B2 MgRh (100) surface by DFT-PBE -> E_surf 1.75 J/m^2
Cu Σ5(210) grain boundary co-doped with B and Ta by VASP (PBEsol) -> grain-boundary energy γGB -0.871 J/m^2, separation work 3.77 J/m^2, GB excess volume 0.910 Å
strontium-intercalated graphite (SrC₆) by r²SCAN+rVV10 -> net spin moment 0.00 μ_B/atom
SrBe₂N₂ (space group I4/mcm) by r²SCAN+rVV10 -> cell volume per atom 11.7 Å³ per atom; vs experiment: volume 11.93 Å³/atom (diffraction)
LaNiSb₂ (102) surface (space group P4/nmm), spin polarization neglected by r²SCAN+rVV10 -> E_surf 0.94 J/m^2
Cs₂PdPt₂S₄ (space group Fmmm) by r²SCAN+rVV10 -> ΔEf -0.89 eV atom⁻¹
4H-SiC crystal grown in hydrogen (10^−1 bar, 1700 °C, anion share 1) with Al incorporated at 10^18.3 cm⁻³ and then heat-treated at 1200 °C by our DFT code (r²SCAN) (remark: hydrogen from H2 or its compound with the anion, whichever gives it the lower chemical potential; in holes, at the solubility limit) -> log10 of the doping limit in cm⁻³ 19.73
PaSi (space group Cmcm) by DFT (r2SCAN) -> ΔEf -0.46 eV atom⁻¹
Ruddlesden-Popper Ba₂ZrO₄, ion: O, by: vacancy, directions: 1 by r²SCAN (on a learned potential's structures, which DFT didn't relax again where its forces were small, with any size correction from that potential's own relaxations) -> activation energy for oxygen vacancy hopping 0.78 eV
GaNbN₂ (11-20) surface (space group R3m) by r²SCAN+rVV10 -> depth of the valence band maximum below the vacuum level in semilocal DFT 3.76 eV, semilocal electron affinity χ = E_vac − EC 3.44 eV
NV defect in the −1 charge state with Ge in the cap position in zinc-blende SiC (1.3% ¹³C, 3.9% ²⁹Si) by r²SCAN hyperfine tensors -> number of nuclear memories per center 0.712
Si: silicon with 1 B added and 3 Si removed, structure faab14 by our DFT code (PBEsol) -> ΔE vs. initial structure -2.15 eV
HfZr₂ (021) surface (space group Cmcm) by DFT (r2SCAN) -> E_surf 1.81 J/m^2
CsCe₂As₃ (space group P-3m1) by r²SCAN+rVV10 -> ΔEf -1.20 eV atom⁻¹
Hf/(AlN)_14/GaN (ε = −2.4%, In in channel layer 4) by our DFT code (LDA) (remark: planes in order from the GaN) -> sheet electron density 39.1 10¹²/cm², mean value of the barrier height 1.65 eV, smallest buckling amplitude among the nitride planes 0.58 Å, electron gas depth 7.62 Å, sub-band separation 1.12 eV
Zr₂Ir (103) surface (space group I4/mmm) by DFT-PBE -> electron work function 4.02 eV
AcPdGaSi₂ (space group I4mm) by the learned potential PET-MAD, at its own relaxed structure and not DFT's -> volume after relaxation with a machine learning potential 19.98 Å³ per atom, E_f (MLIP energies, MLIP-relaxed geometries) -0.622 eV atom⁻¹, MLIP energy above competing phases (MLIP-relaxed structures) 39 meV/atom
RaPd2P2 (space group P4/nmm) by DFT (r2SCAN) -> theoretical density 7.64 g/cm3, ΔE vs. competing phases 118 meV/atom, E_coh 4.01 eV atom⁻¹, Fermi-level density of states 0.56 per eV per atom
CsCu₂Se₂ (space group I4/mmm) by DFT-PBE -> net spin moment 0.00 μ_B/atom
Na₂SnCl₆ (space group R-3) by r²SCAN+rVV10 -> calculated VBM–CBM gap 3.54 eV
CaZn2N2 (space group P-3m1) by hybrid DFT (HSE06) -> calculated direct gap Eg^dir 1.89 eV; vs experiment: band gap 1.92 eV (trigonal, isostructural to CaMg2N2, ceramic, 300 K, photoluminescence)
PdTlPb (113) surface (space group Fmmm) by DFT (r2SCAN) -> E_surf 0.50 J/m^2
α-MnAs by DFT (r2SCAN) -> cell volume per atom 17.4 Å³ per atom; vs experiment: MnAs (Pnma): volume 16.73 Å³/atom (diffraction)
KNa2RhH4 (space group I4/m) by DFT (r2SCAN) -> calculated direct gap Eg^dir 1.78 eV